At the HSE06 hybrid DFT level, the (100) facet of GaIn2AsSb2 [I-4m2, #119] (4.4 Å film) shows an E_vac − E_CBM of 3.7 eV.
At the DFT (PBEsol) level, yttrium scandium aluminum nitride (YSc4AlN6) [C2/m, #12] shows a compression modulus of 202 GPa.
According to DFT-LDA, ordered HgSe0.25S0.75 [Cm, #8] (remark: doubtful: it includes the strain energy of another functional's geometry) has a formation energy per atom of -0.3 eV/atom.
At the HSE06 hybrid DFT level, the (111) facet of hafnium zirconium nitride (Hf6Zr2N) [Fm-3m, #225] (15.4 Å film) (remark: doubtful: it includes the strain energy of another functional's geometry) shows a surface energy γ of 1.9 J/m².
At the DFT (PBEsol) level, Ba_La in intermetallic La2Ru3Fe [R-3m, #166] (1 in 8) shows a unit cell dimension a of 5.459 Å, a c of 12.55 Å, a mean dopant–neighbour distance over the 16 closest atoms of 3.218 Å and a per-atom volume change ΔV/V_0 of 0.969 %.
At the MACE-MPA-0 (machine-learned potential) level, intermetallic Au5CuBi4 [I4, #79] shows a formation energy per atom of 0.0 eV/atom.
According to MACE-MPA-0 (machine-learned potential), intermetallic NbNi2Al5 [I4/mmm, #139] has a second-order elastic constant C44 of 110.5 GPa, an isotropic Poisson ratio (VRH) of 0.243, a longitudinal sound speed in the polycrystalline material of 7.270 km/s, a transverse sound velocity v_t of the polycrystalline aggregate of 4.237 km/s and a Debye temperature from elastic wave velocities of 582.8 K.
At the DFT-LDA level, a neutral As vacancy in SrRhAs [P63/mmc] (24-atom cell) shows a density of states N(E) averaged over approximately E_F ± 0.4 eV of 0.713 states/eV per atom.
At the HSE12s level, the (010) facet of yttrium cobalt manganese oxide (Y2CoMnO6) [P21/c, #14] (11.1 Å film) (remark: doubtful: this k-mesh is coarse for a metal) shows an ionization potential (IP) of 6.6 eV.
According to PET-OMat-S (machine-learned potential), C_P in lanthanum platinum tin phosphide (LaPt2SnP) [Cmme, #67] (1 in 6) has a substitution energy E_sub of 3.4 eV.
At the MEAM (force field) level, intermetallic Co4Pt3 [I4/mmm, #139] shows a volume per atom of 13 Å³ per atom.
At the DFT-LDA level, the (001) facet of intermetallic Ba3Ag2Sn2 [C2/m, #12] (7.8 Å film) shows a surface energy γ of 0.8 J/m².
At the DFT (PBEsol) level, barium copper arsenide (BaCu4As2) [R-3m, #166] shows a volume per atom of 17 Å³ per atom. In the lab, BaCu4As2 (R-3m) shows a volume of 18.09 Å³/atom (diffraction).
At the HSE06 hybrid DFT level, the (11-20) surface of UPt [R-3m] (8.5 Å film) shows a magnetic moment of 1.2 μB/atom.
According to HSE06 hybrid DFT, the (100) facet of BaLi2GeO4 [I-42m, #121] (10.8 Å film) has a calculated min. direct gap of 4.541 eV.
At the SOGGA11 level, In8N4P2SbAs [Cm] shows a density of states N(E) averaged over approximately E_F ± 0.4 eV of 0.140 states/eV per atom.
According to r2SCAN meta-GGA, As_S (site 1 of 5) in ZnCd5S5Se [Cm, #8] (6.67% As) has a unit cell dimension a of 15.38 Å, a b-axis length of 4.101 Å, a c of 9.890 Å, a mean dopant–neighbour distance over the 4 closest atoms of 2.553 Å and a per-atom volume change ΔV/V_0 of 0.691 %.
At the r2SCAN+D3(BJ) level, Ta_i (q = 0) in vanadium molybdenum tantalum sulfide (VMo2TaS8) [P-6m2, #187] (36-atom cell) shows a density of states N(E) averaged over approximately E_F ± 0.4 eV of 0.309 states/eV per atom, a spin polarization near the Fermi level of 7.48 %, a total spin moment per cell of 4.766 μB and a max. atomic spin moment m_s of 1.061 μB.
At the DFT-LDA level, the (001) facet of molybdenum aluminum sulfide (Mo4AlS8) [I-4m2, #119] (4.8 Å film) shows a density of states N(E) averaged over approximately E_F ± 0.2 eV of 0.409 states/eV per atom and a max. atomic spin moment m_s of 0.000 μB.
At the r2SCAN+SOC level, Hg_Ag (next to 10 Ag and 2 Al) in intermetallic Ag2Al [P2/m, #10] (1 in 16) shows a density of states N(E) averaged over approximately E_F ± 0.4 eV of 0.242 states/eV per atom.
According to SCAN+rVV10, Sn_Si (3-fold site) in scandium rhodium nickel silicide (ScRhNiSi3) [C2/m, #12] (1 in 24) has a density of states N(E) averaged over approximately E_F ± 0.4 eV of 0.350 states/eV per atom.
According to rMS-RPBEl, Cr_Ni in fluorite-type NiSi2 (1 in 16) (remark: doubtful) has a density of states N(E) averaged over approximately E_F ± 0.4 eV of 0.288 states/eV per atom.
According to DFT (PBEsol), a (100) film of LaPdGaAl2 (about 9 Å thick ({100} on the underlying tetragonal axes), with Tl for the outermost Al) has a density of states N(E) averaged over approximately E_F ± 0.2 eV of 0.648 states/eV per atom.
At the DFT (PBEsol) level, GaPTe2Se2 [P1, #1] shows a directional harmonic mean hole mass ⟨1/m_h*⟩⁻¹ of 0.255 m₀, a Hill shear modulus of 12.49 GPa, an aggregate Young's modulus Y (VRH) of 31.32 GPa, an isotropic Poisson ratio (VRH) of 0.254, a longitudinal sound speed in the polycrystalline material of 2.740 km/s and a transverse sound velocity v_t of the polycrystalline aggregate of 1.574 km/s.